Simulation summary

crystal & space group & case & expt. & theory & remark & computed band gap [eV] \\
\hline
NbWS$_3$Se & R3m, #160 & - & - & rev-vdW-DF2 & - & 0.0 \\
ScRuAl$_5$ & P4/mmm, #123 & - & - & rMS-RPBEl & - & 0.0 \\
RhNi$_2$Sn & P4/mmm, #123 & - & - & PBEsol+SOC & - & 0.0 \\
CoNi$_2$Sn & P4/mmm, #123 & - & - & LDA & - & 0.0 \\
InGa$_4$N$_5$ & Cm, #8 & P = 3 GPa & InGa4N5 (alloy, P63mc): band gap = 2.58 eV (film, 51 nm, band-edge photoluminescence peak) & HSE & - & 2.3 \\
Sr$_3$TiPbO$_7$ & I4mm, #107 & - & - & r²SCAN & - & 1.7 \\
Ga$_2$Al$_4$Sb$_3$As$_3$ & Cm, #8 & - & - & N12 & doubtful: the gap is so narrow that the bands may be crossed or inverted & 0.1 \\
W$_2$Ru$_2$Cu$_3$Ni & Pmmm, #47 & - & - & r²SCAN+rVV10 & - & 0.0 \\
C$_4$H$_8$N$_2$O$_2$Se & P$\bar{1}$, #2 & - & - & HISS & - & 3.7 \\
Ti$_4$IrNi$_3$ & R$\bar{3}$m, #166 & +1.6% biaxial strain in (0001), no Poisson relaxation & - & r²SCAN & - & 0.0 \\
Sr$_2$ScNbO$_6$ & I4/m, #87 & in the unit cell of Sr$_2$FeNbO$_6$ & - & evGW0@r²SCAN & - & 5.2 \\
Na2 O6 Ru1 Sc1 & Fm-3m, No. 225 & - & - & MS0 & - & 0.0 \\